{"compound": "L12 InAg3", "method": "PET-OMAD-S (machine-learned potential)", "average volume per atom [Å³/atom]": 17.8, "experiment": "volume 17.79 Å³/atom (diffraction)"}
{"compound": "BaSrP4O12", "space_group": "P2/m", "method": "GGA-PBEsol", "calculated smallest direct gap [eV]": 5.268}
{"compound": "ordered In0.75Al0.25Sb", "space_group": "R3m", "method": "SCAN", "remark": "doubtful: it includes the strain energy of another functional's geometry", "ΔH_f [eV/atom]": -0.17}
{"compound": "InLiO", "space_group": "P4/mmm", "system": "at 7.5 GPa", "method": "GGA-PBE", "density of electronic states g(E) within roughly 0.2 eV on either side of the Fermi level [states/eV per atom]": 0.129}
{"compound": "BiSb3S3Te3", "space_group": "R3m", "system": "-2% uniaxial strain along [100]", "method": "PBE+D3(BJ)", "calculated band gap E_g [eV]": 0.30}
{"compound": "VLiNCl", "space_group": "P-6m2", "system": "on the lattice of LiNbNCl", "method": "GGA-PBEsol", "magnetization M [μ_B/atom]": 0.20}
{"compound": "HfTi2VO8", "space_group": "Cmmm", "method": "LDA", "magnetization M [μ_B/atom]": 0.08}
{"compound": "alpha-GaPO4", "space_group": "P3121", "system": "+1.5% shear strain between [1-100] and [0001]", "method": "GGA-PBEsol", "calculated smallest direct gap [eV]": 4.668, "experiment": "unstrained GaPO4 (P3121): band gap 7.1 eV"}